[r2SCAN+U+rVV10] Co₂PoO₃Cl₂ (P2₁/m, no. 11): largest spin moment within a sphere = 2.56 μB, best other order less best altermagnet = -9.4 meV per magnetic atom
[r2SCAN] Ti4Pt5Zn (P4/mmm): largest spin moment within a sphere = 0.62 μB
[r2SCAN+U] Pb₄Fe₃O₈Br (P4/mmm, no. 123): largest spin moment within a sphere = 3.88 μB; vs expt.: ordered moment 4.01 μB (for Fe, 10 K, neutron powder diffraction)
[r2SCAN+rVV10] NiTi₄Te₈ (C2/m, no. 12): largest spin moment within a sphere = 0.40 μB
[r2SCAN+rVV10] RbGdCdSe3 (Cmcm): largest spin moment within a sphere = 6.99 μB, best other order less best altermagnet = -1.3 meV per magnetic atom
[r2SCAN+rVV10] Ba2YUS6 (P21/c): largest spin moment within a sphere = 1.16 μB, best other order less best altermagnet = -1.0 meV per magnetic atom
[r2SCAN] TiVNi (P4/nmm): largest spin moment within a sphere = 0.59 μB
[r2SCAN] PbTc(PO₄)₂ (C2/m, no. 12): largest spin moment within a sphere = 1.67 μB
[r2SCAN] Sr₂PtSbO₆ (C2/m, no. 12): largest spin moment within a sphere = 0.39 μB
[r2SCAN+U] Rb4SrNp3O12 (Im-3m): largest spin moment within a sphere = 0.97 μB
[r2SCAN] HfTiMo (Amm2, no. 38): largest spin moment within a sphere = 0.39 μB
[r2SCAN] La₃Co₃Ga (Cmcm, no. 63): largest spin moment within a sphere = 1.55 μB, best other order less best altermagnet = -119 meV per magnetic atom
[r2SCAN] CoNiB (Fmmm, no. 69): largest spin moment within a sphere = 1.48 μB
[r2SCAN+U] Cd2CoF6 (P42/mnm): largest spin moment within a sphere = 2.65 μB, best other order less best altermagnet = -0.5 meV per magnetic atom
[r2SCAN+U] NaPuVCl₆ (P3̄1c, no. 163): largest spin moment within a sphere = 4.72 μB
[r2SCAN] Mn₅Rh₆Ga (Immm, no. 71): largest spin moment within a sphere = 3.90 μB